formula	space group	case	theory	remark	result	experiment
cadmium cyanamide	P-6m2	-	r2SCAN+rVV10	-	magnetic moment per atom 0.0 μ_B/atom	-
FeP2O6	I-42m	-	r²SCAN	-	cell volume per atom 18 Å3/atom	FeP2O6 (C2/c): volume = 12.09 Å³/atom (295 K, diffraction)
Mg2ZnAs2	Cmc21	-	PBE	-	cell volume per atom 20 Å3/atom	-
NaLi2NbO4	Pmn2_1	-	r²SCAN	-	bulk elastic modulus 55 GPa	-
TiBeSi2	I4/mmm	-	r²SCAN	-	cell volume per atom 13 Å3/atom	-
palladium silicide	P-62m	-	PBE	-	computed bandgap energy 0.0 eV	band gap = 0 eV (a metal, no gap)
theta-copper dialuminide	I4/mcm	-	PBE	-	magnetic moment per atom 0.0 μ_B/atom	-
LuAl(BO3)2	R-3	-	PBE	-	magnetic moment per atom 0.0 μ_B/atom	-
Li2MgZnP2	I-42d	-	r2SCANh	-	heat of formation -0.8 eV atom⁻¹	-
SmSI	R-3m	-	rev-vdW-DF2	4f moments left out	magnetic moment per atom 0.0 μ_B/atom	-
SrHf2O4F2	Pbcn	-	HSE06	-	computed bandgap energy 5.8 eV	-
KVNiAs2	I-4m2	-	PBE	-	magnetic moment per atom 0.0 μ_B/atom	-
Ca3Cu2O4Cl2	I4/mmm	-	r2SCAN+rVV10	-	magnetic moment per atom 0.0 μ_B/atom	-
Lu5Fe2O12	C2	-	r2SCAN+U	-	computed bandgap energy 0.6 eV	-
1T-platinum ditelluride	-	-	vdW-DF-cx	-	computed monolayer Eg,dir − Eg 0.48 eV; ionisation energy of a free-standing layer 4.79 eV; ΔE_vac across an isolated layer 0.00 eV; computed bulk-to-monolayer band-gap widening 0.64 eV; areal magnetization of an isolated monolayer 0 μB per nm²	-
Cu3NbSe4	I-42m	-	HSE06	-	cell volume per atom 22 Å3/atom	-
CsCaAcTe3	Cmcm	-	r²SCAN	-	heat of formation -1.7 eV atom⁻¹	-
Rb2CuInCl6	R-3m	-	HSE06	-	computed bandgap energy 1.9 eV	-
Bi2Ge3Te6	R-3m	-	r2SCAN+rVV10	-	cell volume per atom 30 Å3/atom	Bi2Ge3Te6 (R3m): volume = 28.37 Å³/atom (diffraction)
Rh2PdSi	Pnma	-	PBE	-	heat of formation -0.5 eV atom⁻¹	-
lead bromide	R-3m	-	vdW-DF-cx	-	ρ 5.75 g/cm^3; signed distance to the hull of all other phases (positive above) 31 meV atom⁻¹	PbBr2 (Pnma): density = 6.667 g/cm³
CsTaO2Cl2	P-62m	-	PET-OMAD	-	thermal pressure coefficient at room temperature from a machine-learning potential 1.01 MPa/K	-
cesium strontium bromide	I4/mcm	-	r2SCAN+rVV10	-	cell volume per atom 40 Å3/atom	-
zirconium monohydride	P4/nmm	-	PBEsol	-	ρ 5.98 g/cm^3; density of states at the Fermi energy 0.61 per eV per atom	-
CoTa6C3S6	C2/m	-	r²SCAN	-	heat of formation -1.0 eV atom⁻¹	-
TmMnCo2Si2	Pmn21	-	r²SCAN	-	cell volume per atom 14 Å3/atom	-
Gd2YO3Cl3	Pmmn	-	PBE	-	ρ 5.84 g/cm^3; signed distance to the hull of all other phases (positive above) 27 meV atom⁻¹; cohesive energy (E_coh) 5.87 eV atom⁻¹	-
Tb2NiMnO6	P21/c	-	r2SCAN+U	-	ρ 8.03 g/cm^3; signed distance to the hull of all other phases (positive above) -49 meV atom⁻¹	-
Cs2MnCrO4	I-4	-	r²SCAN	-	computed bandgap energy 1.6 eV	-
Be28Al3C14N3	Imm2	compare: mixture	LDA against the same mixture	-	energy above the competing phase assemblage in the local-density approximation 33 meV atom⁻¹	-
silicon	P6_122	-	r²SCAN	-	cell volume per atom 22 Å3/atom	Si (Fd-3m): volume = 20.02 Å³/atom (diffraction)
NaCuFe2O4	P21	-	r2SCAN+rVV10	-	magnetic moment per atom 0.0 μ_B/atom	-